First-principles data

| Compound | Space group | Case | experiment | Theory | Remark | Computed smallest valence-to-conduction band gap at the same k-point [eV] |
|---|---|---|---|---|---|---|
| ScYAl2O6 | P4/mmm | - | - | PBE | - | 2.072 |
| ordered In<sub>0.5</sub>Ga<sub>0.5</sub>Te | I222 | - | - | HSEsol | doubtful: the step to a band edge, which was taken from another method's bands, may not hold here | 0.499 |
| ordered ZnIn<sub>0.5</sub>Al<sub>1.5</sub>O<sub>4</sub> | Cm | -4.5% biaxial strain in (010), no Poisson relaxation | - | PBE | - | 2.529 |
| tin calcium hafnium oxide SnCaHf<sub>2</sub>O<sub>6</sub> | Amm2 | - | - | HSE06@PBE | - | 4.398 |
| AlB<sub>3</sub>N<sub>4</sub> | Pmm2 | at 1.5 GPa | - | RPBE+D3 | - | 2.730 |
| BaTiO3 | Amm2 | -1.5% biaxial strain in the (010) plane | unstrained BaTiO3 (P4mm): smallest direct gap 3.05 eV (298 K, optical absorption) | HSEsol | - | 4.250 |
| zincblende Si<sub>0.5</sub>Sn<sub>0.5</sub> | - | - | - | PBEsol | - | 0.604 |
| ordered SnS<sub>0.5</sub>Se<sub>1.5</sub> | Pm | - | - | GW (G0W0@LDA) | - | 1.065 |
| t-selenium | - | -1.6% strain applied along the [11-20] axis | unstrained Se (P3221): smallest direct gap 1.95 eV (at an unstated temperature) | PBE+D3(BJ) | - | 0.396 |
| K<sub>2</sub>S<sub>2</sub>O<sub>4</sub>ClF | Pm | -2% strain applied along the [100] axis | - | HSE06@PBE | - | 2.674 |
| scandium gallium oxide ScGaO<sub>3</sub> | R3c | cell parameters taken from ScAlO<sub>3</sub> | - | r2SCAN+D3(BJ)-ATM | - | 5.695 |
| Pb2ZrTiO6 | I4mm | - | - | WC | - | 2.571 |
| ordered Sn<sub>0.25</sub>Ge<sub>0.75</sub>Br<sub>2</sub> | P-6m2 | - | - | rev-vdW-DF2 | - | 2.228 |
| B<sub>4</sub>As<sub>3</sub>Sb | Cm | -3% biaxial strain in (001), no Poisson relaxation | - | GFN1-xTB (tight binding) | - | 1.452 |
| silica | P6<sub>2</sub>22 | -1% isotropic strain within the (0001) plane | unstrained SiO2 (P42/mnm): optical gap 8.75 eV (single crystal, 290 K, optical absorption threshold) | GLLB-SC | - | 9.725 |
| cadmium tin oxide CdSn<sub>5</sub>O<sub>6</sub> | - | 2D sheet, cell parameters taken from MgSn<sub>5</sub>O<sub>6</sub> | - | PBEsol | - | 1.553 |
| alpha-cristobalite-like CO2 | P41212 | - | - | mBJ | - | 9.019 |
| ordered Ge<sub>0.5</sub>Si<sub>0.5</sub>O<sub>2</sub> | Cmmm | - | - | PBE | - | 3.097 |
| corundum-type In2O3 | R-3c | -0.8% biaxial strain in the (0001) plane | unstrained In2O3 (cubic bixbyite, Ia-3): band gap 2.7 eV (single crystal, photoemission) | HSE06@PBE | - | 2.699 |
| ZrGeSi4N8 | Pm | -3.6% biaxial strain in the (001) plane, other dimensions held | - | PBE0@PBE | - | 4.569 |
| sodium indate | R-3m | - | band gap 3.9 eV (rhombohedral delafossite, powder, diffuse reflectance spectroscopy) | rSCAN | - | 2.731 |
| ordered ZnSe<sub>0.8</sub>Te<sub>0.2</sub> | I-4m2 | +2% isotropic strain within the (100) plane | - | HSE06 | - | 1.674 |
| Al4Bi2AsSb | P-42m | - | - | HSE06@PBE | - | 0.922 |
| MgHg3Zn4S8 | Pm | - | - | PBEsol | - | 0.681 |
| Hf3S4Se2 | P-3m1 | +1% biaxial strain in the (0001) plane | - | HSE06@PBE | - | 2.341 |
| AlB<sub>3</sub>P<sub>4</sub> | P-43m | +4.5% strain applied along the [111] axis | - | GW (G0W0@PBE) | - | 1.271 |
| Cs3CdBr5 | I4/mcm | - | - | HSE06 | - | 4.328 |
| barium lead titanium oxide BaPbTi<sub>2</sub>O<sub>6</sub> | Pmm2 | - | - | BLYP | - | 2.696 |
| CuAu-type Ga<sub>0.5</sub>In<sub>0.5</sub>P | - | at 1.5 GPa | Ga0.5In0.5P (alloy, F-43m) at ambient pressure: band gap 1.98 eV | PBE | - | 1.021 |
| Al5InGa2Sb2As6 | Pm | - | - | PBE | - | 0.629 |
| P-gold(I) bromide | - | -0.75% strain applied along the [100] axis | - | HSE06@PBE | - | 2.361 |
| zincblende zinc sulphide | - | -2.4% isotropic strain within the (001) plane | unstrained ZnS (β, F-43m): band gap 3.6 eV (0 K) | WC | - | 2.056 |